Mo₄Au (Fmmm) | PBEsol | formation enthalpy 0.11 eV atom⁻¹
ZrPd₅Zn (P4/mmm) | SG4 | density of states N(E) averaged over approximately E_F ± 0.2 eV 0.552 states/eV per atom | G_H 62.18 GPa | Young's modulus (Voigt–Reuss–Hill average) 165.3 GPa | C11 229.9 GPa | C12 119.4 GPa | C13 138.9 GPa
Pt₃Ag₅ (R-3m) | vdW-DF-cx (remark: doubtful) | density of states N(E) averaged over approximately E_F ± 0.2 eV 0.381 states/eV per atom
RbFeO6I (P312), at 5 GPa | PBEsol+U | total magnetic moment per atom 0.44 μB/atom
ordered NiGe₀.₅Si₀.₅ (Pmc2₁), ε_[100] = -0.8%, uniaxial | r2SCAN (remark: doubtful: the k-mesh, or the interpolation on it, may be too coarse) | density of states N(E) averaged over approximately E_F ± 0.2 eV 0.285 states/eV per atom
BaYNaSe3 (Cmcm) | MACE-MPA-0 (machine-learned potential) | V/N 28.8 Å^3/atom
Ba₃V₂O₇ (I4/mmm) | r2SCAN | density of states N(E) averaged over approximately E_F ± 0.4 eV 0.320 states/eV per atom | spin polarisation of the electronic states near the Fermi level 97.91 % | largest local spin magnetic moment μ_spin 1.040 μB
Co3Ni3GeSi5 (Pmm2), -0.5% biaxial strain in the (001) plane | PBEsol | density of states N(E) averaged over approximately E_F ± 0.4 eV 0.415 states/eV per atom | spin polarisation of the electronic states near the Fermi level -19.48 % | largest local spin magnetic moment μ_spin 0.466 μB | strain energy 0.675 meV atom⁻¹ | mean in-plane normal stress in the tension-positive convention -1.880 GPa
ordered ScP₀.₈Sb₀.₂ (R-3m) | PBEsol | V/N 19.3 Å^3/atom
Nb4GaS8 (F-43m), at 4 GPa | PBEsol | density of states N(E) averaged over approximately E_F ± 0.4 eV 0.468 states/eV per atom
CsGaTe₂ (Ama2) | HSE06 | V/N 48.3 Å^3/atom; vs measured: CsGaTe2 (C2/c): volume 38.40 Å³/atom (diffraction)
V₃TeSe₅ (Cm) | r²SCAN+D3(BJ) (remark: doubtful: a missing or small moment may come from starting with too little spin, or none) | V/N 20.3 Å^3/atom
Co₆CuAg (Pmm2), 7.5 GPa | CHGNet 0.3.0 (machine-learned potential) | V/N 11.5 Å^3/atom
MgIrRhAl (F-43m) | r2SCAN | cell parameter a 6.050 Å | ρ 10.39 g/cc | mean NN distance 2.620 Å | distance from rhodium to the closest atom in its first coordination shell 2.620 Å | longest Rh bond length in the first coordination shell 2.620 Å
Ba2Y2O5 (P4/mmm) | SevenNet-0 (machine-learned potential) | C44 35.80 GPa | ν_H 0.379
MgCdMo2O8 (P2) | PET-OMat-S (machine-learned potential) (remark: without LO-TO splitting) | highest-frequency Γ mode without LO–TO splitting 808 1/cm
La₂Te₂S (R-3m), -1.5% isotropic strain within the (0001) plane | r²SCAN+D4 | computed direct band gap 1.412 eV
Nb2CrMn3Ni6 (C2/m) | PBEsol (remark: doubtful) | ρ 8.870 g/cc | mean NN distance 2.481 Å | cell parameter a 8.967 Å | unit-cell edge length b 5.045 Å | lattice parameter c 6.251 Å | angle β between the conventional lattice vectors a and c 92.18 degrees
C₄H₉P₇ (P2₁/m) | HSE06+D3(BJ) | effective mass of electrons 1.33 m₀
PuSi (Fm-3m) | HISS (remark: not the ground state) | largest local spin magnetic moment μ_spin 5.037 μB | relative energy E_rel (reference: Pnma structure) 1069 meV atom⁻¹
TaSn2S2Se4 (P3m1) | HSE06 | computed E_g 0.00 eV
Co2NiGa3 (P4/mmm), -1% biaxial strain in the (001) plane | rVV10 | computed E_g 0.00 eV
rock-salt YN (Fm-3m), +2% uniaxial strain along [001] | r2SCAN | V/N 14.8 Å^3/atom; vs measured: unstrained YN (Fm-3m): volume 14.50 Å³/atom (diffraction)
Ni3Cu (Pmm2) | HSE06 | total magnetic moment per atom 0.54 μB/atom
PbHgSTe (R3m), 0.5 GPa | PBEsol | density of states N(E) averaged over approximately E_F ± 0.2 eV 0.235 states/eV per atom
Ru7Pt (Fmm2) | GFN1-xTB (tight binding) | V/N 14.5 Å^3/atom
Np₃Se₄ (I-43d), ε_[001] = +1.2%, uniaxial | MACE-MPA-0 (machine-learned potential) | V/N 23.6 Å^3/atom; vs measured: unstrained Np3Se4 (I-43d): volume 24.56 Å³/atom (diffraction)
ScCr2AlO6 (R3), +1.6% uniaxial strain along [0001], other dimensions held | MGGAC | total magnetic moment per atom 0.60 μB/atom
Ru₃Ni₅ (Cmmm) | PBEsol | ρ 10.73 g/cc | mean NN distance 2.525 Å | cell parameter a 7.169 Å | unit-cell edge length b 7.191 Å | lattice parameter c 3.581 Å | avg. NN distance at the Ru site (12 neighbors) 2.539 Å
Mn₂RuAuSb₂ (P-4m2) | LDA | V/N 18.8 Å^3/atom
CsCrTe₂ (R3m) | LDA | computed E_g 0.50 eV
Zr₈Cr (I4/mmm) | MACE-MPA-0 (machine-learned potential) | lowest optical phonon frequency at Γ (imaginary shown as negative) -39.88 1/cm